Calculated properties

| compound | space group | case | method | remark | result | lab value |
|---|---|---|---|---|---|---|
| Ca3ZnAl3Sn2 | P-62m | - | SevenNet-0 (machine-learned potential) | - | lowest optical phonon at the zone centre (negative if imaginary) 55.36 cm⁻¹ | - |
| IrPtCuGa | F-43m | - | GGA-PBEsol | - | density of states within about 0.2 eV of the Fermi level 0.352 states/eV per atom; mean Fermi velocity 6.066 10⁵ m/s; shear modulus (Hill average) 70.31 GPa; Young's modulus (Hill average) 192.1 GPa; elastic constant C11 283.1 GPa; elastic constant C12 217.4 GPa | - |
| BaLaSi2Zn2 | P-3m1, No. 164 | (0001) biaxial strain, ε = +2% | r²SCAN | without LO-TO splitting | top optical phonon 274 cm⁻¹ | - |
| Cu3S2SbTe2 | Cmm2, No. 35 | - | WC | doubtful: it relaxed to a cell whose proportions differ from the given one's by over 8% | volume 23.1 Å³ per atom | - |
| GeMoSiZr | Pmm2, No. 25 | - | PET-OMAD-S (machine-learned potential) | doubtful: it relaxed to a cell whose proportions differ from the given one's by over 8% | shear modulus (Hill average) 53.34 GPa; Young's modulus (Hill average) 141.6 GPa; Poisson's ratio (Hill average) 0.327; longitudinal speed of sound in a polycrystal 5.428 km/s; transverse speed of sound in a polycrystal 2.752 km/s; elastic Debye temperature 357.4 K | - |
| Nb3MoRu2 | P4/mmm | - | GGA-PBEsol | - | resistivity at 300 K 87.5 μΩ cm | - |
| Li4PdYb | F-43m, No. 216 | - | GGA-PBEsol | - | lowest optical phonon at the zone centre (negative if imaginary) -39.86 cm⁻¹ | - |
| magnesium orthogermanate (Mg2GeO4) | Fd-3m, No. 227 | -1.5% uniaxial strain parallel to [001] | rigid-ion Morse (force field) | without LO-TO splitting | top optical phonon 883 cm⁻¹ | unstrained Mg2GeO4 (Fd-3m): highest zone-centre phonon = 777 cm⁻¹ (powder, Raman) |
| AgBaBrI2 | C2, No. 5 | - | r²SCAN | without LO-TO splitting | top optical phonon 138 cm⁻¹ | - |
| Al2C4Mo3Ta3 | P-3m1, No. 164 | - | GGA-PBEsol | - | calculated band gap 0.00 eV | - |
| Mo3S2SeTe3 | Cm, No. 8 | P = 6 GPa | HSE06+D3(BJ) | - | calculated smallest direct gap 1.147 eV | - |
| AgAl2NaS4 | I-4, No. 82 | (001) biaxial strain, ε = -1% | HSE06 | - | calculated smallest direct gap 3.857 eV; energy relative to the unstrained cell 0.664 meV/atom; mean in-plane stress, positive in tension -0.485 GPa | - |
| AgLaNiZn | R3m, No. 160 | - | GGA-PBEsol | - | density of states within about 0.2 eV of the Fermi level 0.634 states/eV per atom; mean Fermi velocity 4.166 10⁵ m/s; shear modulus (Hill average) 27.10 GPa; Young's modulus (Hill average) 73.18 GPa; elastic constant C11 128.6 GPa; elastic constant C12 70.77 GPa | - |
| LiTe2V | P6_3/mmc, No. 194 | (0001) biaxial strain, ε = +1% | GGA-PBEsol | without LO-TO splitting | top optical phonon 340 cm⁻¹ | - |
| Mo2NiRu | Pmmm, No. 47 | - | revTPSS | - | energy of formation 0.03 eV per atom | - |
| AlFe6Ge | P4/mmm, No. 123 | - | GGA-PBEsol | - | volume 11.6 Å³ per atom | - |